formula & symmetry & case & experiment & functional & result \\
\hline
Ge₃Sn₆C & R3m & - & - & PET-OMAD-S (machine-learned potential) & elastic constant C44 18.32 GPa; Poisson's ratio (Hill average) 0.327; Vickers hardness (empirical estimate) 3.141 GPa; longitudinal speed of sound in a polycrystal 3.735 km/s; transverse speed of sound in a polycrystal 1.893 km/s; elastic Debye temperature 210.7 K \\
ordered In₀.₂₅Al₀.₇₅Sb₀.₂₅As₀.₇₅ & P3m1 & (0001)-plane biaxial strain: +2% & - & r2SCAN & volume 26.6 Å³ per atom \\
AlB2-type TaB₂ & - & - & band gap = 0 eV (metallic, no gap) & AM05 & computed band gap 0.00 eV \\
CuAu I & - & - & volume = 14.39 Å³/atom (diffraction) & PET-MAD-S 1.6 (machine-learned potential) & volume 14.6 Å³ per atom \\